Calculated properties

crystal  symmetry  case  theory  remark  result  measured
CsCl-type AgLi  -  -  DFT-PBE  -  polycrystalline Poisson's ratio ν (Hill average) 0.355  -
hexagonal hafnium diboride  -  -  DFT-r2SCAN  doubtful  polycrystalline Poisson's ratio ν (Hill average) 0.132; polycrystalline longitudinal sound velocity 7.324 km/s  Poisson's ratio 0.12 (AlB2 type)
cubic BaTaO3  Pm-3m, No. 221  -  BLYP  -  polycrystalline Poisson's ratio ν (Hill average) 0.276; polycrystalline longitudinal sound velocity 5.803 km/s; S-wave velocity of the polycrystalline material 3.227 km/s; Debye characteristic temperature from elastic data 438.8 K  -
cubic scandium monoarsenide  Fm-3m, No. 225  at the lattice parameters of ScP  DFT-PBE  -  polycrystalline Poisson's ratio ν (Hill average) 0.278; polycrystalline longitudinal sound velocity 6.263 km/s; S-wave velocity of the polycrystalline material 3.475 km/s; Debye characteristic temperature from elastic data 433.9 K  -
cubic carborundum  F-43m, No. 216  at the lattice parameters of GeC  PBEsol+D3  -  polycrystalline Poisson's ratio ν (Hill average) 0.050; polycrystalline longitudinal sound velocity 10.83 km/s; S-wave velocity of the polycrystalline material 7.451 km/s; Debye characteristic temperature from elastic data 1057 K  SiC (3C, F-43m): Poisson's ratio 0.17 (298 K, isotropic aggregate average from single-crystal elastic constants); SiC (P63mc): transverse speed of sound 7.62 km/s (ceramic, pressureless sintered Regular Hexoloy, residual porosity, density 3.152 g/cm3, ultrasonic); unstrained SiC (3C, F-43m): Debye temperature 1200 K (quoted as acoustic-phonon Debye temperature, approximate); unstrained SiC (cubic, F-43m): longitudinal speed of sound 11.2 km/s
β′-AgZn  -  -  MACE-MPA-0 (machine-learned potential)  -  polycrystalline Poisson's ratio ν (Hill average) 0.394  -
gallium monophosphide  -  -  DFT-PBE  -  polycrystalline Poisson's ratio ν (Hill average) 0.228; calculated Vickers hardness (empirical relation) 7.665 GPa; polycrystalline longitudinal sound velocity 6.007 km/s; S-wave velocity of the polycrystalline material 3.564 km/s; Debye characteristic temperature from elastic data 426.5 K  Poisson's ratio 0.244 (isotropic average of measured elastic constants), Vickers hardness 940 kgf/mm² (sphalerite, 50 g load, square pyramid), longitudinal speed of sound 6.32 km/s (298 K), transverse speed of sound 3.75 km/s, Debye temperature 444 K (from the low-temperature elastic constants, on a single crystal)
Cs2NaInCl6  Fm-3m  -  vdW-DF2  -  polycrystalline Poisson's ratio ν (Hill average) 0.273; polycrystalline longitudinal sound velocity 3.506 km/s; S-wave velocity of the polycrystalline material 1.959 km/s; Debye characteristic temperature from elastic data 205.6 K  -